DFT results

## HfGeTe4 [Cmc21], (110) surface, 7.7 Å film
PBE0@PBE results
computed Eg^dir: 1.645 eV

## cubic CdF2, (111) slab, thickness t = 15.6 Å
rVV10 results
computed Eg^dir: 3.220 eV
measured: bulk CdF2 (Fm-3m): smallest direct gap 8.4 eV

## BiSb [R3m], (11-20) slab, thickness t = 11.1 Å
PBEsol+D3 results
remark: doubtful: the gap is so narrow that the bands may be crossed or inverted
computed Eg^dir: 0.194 eV

## BaAl2Te4 [I422], (100) surface, 8.5 Å film
hybrid DFT (HSE06) results
computed Eg^dir: 2.857 eV

## Bi2SSe2 [R-3m], sheet, 1 layer
HSE06@PBE results
computed Eg^dir: 1.746 eV

## chalcopyrite CdGeP2 [I-42d]
HSE06@PBE results
computed Eg^dir: 1.555 eV
measured: band gap 1.8 eV

## In2GaN3 [P3m1], (11-20) slab, thickness t = 6.8 Å
hybrid DFT (HSE06) results
computed Eg^dir: 1.740 eV

## BN [Fmm2]
optB88-vdW results
computed Eg^dir: 4.585 eV
measured: BN (hexagonal layered, P63/mmc): smallest direct gap 6.36 eV (film, 300 K, photocurrent excitation spectroscopy)

## ZrO2 [Pnma], (010) slab, thickness t = 3.4 Å
DFT-PBEsol results
computed Eg^dir: 4.447 eV
measured: bulk ZrO2 (monoclinic, P21/c): smallest direct gap 5.3 eV (electron energy loss spectroscopy)

## GeO2 [P43212], (001) slab, thickness t = 5.5 Å
HSE06@PBE results
computed Eg^dir: 3.736 eV
measured: bulk GeO2 (rutile, P42/mnm): band gap 4.68 eV (10 K, optical absorption)

## CdHgSe2 [P3m1], (11-20) slab, thickness t = 8.7 Å
hybrid DFT (HSE06) results
computed Eg^dir: 1.934 eV

## InGa2As3 [Imm2], (100) slab, thickness t = 4.1 Å
HSEsol results
computed Eg^dir: 2.336 eV

## HfZrN2I2 [R3m], two-dimensional (2D) nanosheet, 1L
HSEsol results
computed Eg^dir: 2.877 eV

## Zn4S3Se [Cm], (010) slab, thickness t = 3.9 Å
DFT-PBE results
computed Eg^dir: 2.704 eV

## Si3C2Ge [C2], (100) surface, 14.9 Å film
HSE06@PBE results
computed Eg^dir: 0.748 eV

## Ge5SSe2Te2 [Cm], (010) slab, thickness t = 6.0 Å
HSEsol results
remark: doubtful: the cell's symmetry or starting geometry may have kept it from a lower structure
computed Eg^dir: 1.024 eV